Ba2 Nb1 O6 Tb1 [I4/m] | PBE+D3 (remark: 4f levels left out) | calculated band gap: 3.16 eV
spinel MnFe2O4 [Fd-3m], on the r2SCAN+U structure | B3LYP | calculated band gap: 1.59 eV [experiment: MnFe2O4 (Fd-3m): band gap 1.5 eV (nanostructure, 6 nm, diffuse reflectance)]
HgCl2 [Pnma], on the r2SCAN+rVV10 structure | hybrid DFT (HSE06) | calculated band gap: 4.14 eV [experiment: band gap 4.4 eV]
Cd1 Cs1 Se3 Sm1 [Cmcm] | SCAN (remark: 4f levels left out) | calculated band gap: 2.53 eV [experiment: band gap 2.47 eV (single crystal, (010) face)]
Ag1 In1 Te2 [I$\bar{4}$2d] | HSE06, corrected for spin-orbit coupling | calculated band gap: 0.75 eV [experiment: band gap 1.04 eV]
BaLa2In2Se7 [Pbam] | r2SCANh | calculated band gap: 1.74 eV
YVO4 [I41/amd], on the r2SCAN structure | DD-r2SCANH with spin-orbit coupling | calculated band gap: 5.56 eV [experiment: band gap 3.8 eV (zircon, single crystal, optical absorption and reflectance)]
inverse spinel MgFe$_{2}$O$_{4}$ [Imma] | revPBE+D3 (remark: D3 may have made this false) | calculated band gap: 0.00 eV
K2ZnSn2Se6 [P4/ncc] | optB88-vdW | calculated band gap: 1.33 eV [experiment: K2ZnSn2Se6 (tetragonal): band gap 1.71 eV]
F3 Mg1 Na1 [Pnma] | SCAN | calculated band gap: 8.08 eV
Cs1 Sb1 Se2 [P2$_{1}$/c], cell and ions relaxed in r2SCAN+rVV10 | G0W0 from r2SCAN, plus r2SCAN's shift by spin-orbit coupling | calculated band gap: 2.33 eV
wurtzite CdS [P63mc] | HSEsol | calculated band gap: 2.12 eV [experiment: band gap 2.42 eV (wurtzite, at Γ)]
La2 O6 S1 [C2/c] | vdW-DF-cx | calculated band gap: 4.74 eV [experiment: band gap 5.3 eV (monoclinic)]
Hg3AsS4Cl [P63mc] | HSE06+D3 | calculated band gap: 2.26 eV [experiment: optical gap 2.41 eV (taken as an indirect gap, at room temperature, from a Tauc plot of absorption, on a single crystal)]
chalcopyrite AgAlS2 [I-42d], on the r2SCAN structure | an optimally tuned hybrid with spin-orbit coupling | calculated band gap: 3.83 eV [experiment: band gap 3.13 eV (single crystal, room-temperature gap)]
Bi2 Cd1 S4 [C2/m], cell and ions relaxed in r2SCAN+rVV10 | G0W0 from PBE | calculated band gap: 1.86 eV